{"compound": "orthorhombic diantimony triselenide", "space_group": "Pnma, #62", "lab value": "volume = 27.09 Å³/atom (diffraction)", "method": "r2SCAN+rVV10", "volume [Å³/atom]": 27.8}
{"compound": "Co3Ni13", "space_group": "Amm2", "method": "r2SCAN", "volume [Å³/atom]": 10.6}
{"compound": "Ca2H3Cl", "space_group": "P-3m1", "method": "r2SCAN", "volume [Å³/atom]": 14.0}
{"compound": "MgB4", "space_group": "Pnma", "lab value": "volume = 9.04 Å³/atom (diffraction)", "method": "PBEsol", "volume [Å³/atom]": 8.8}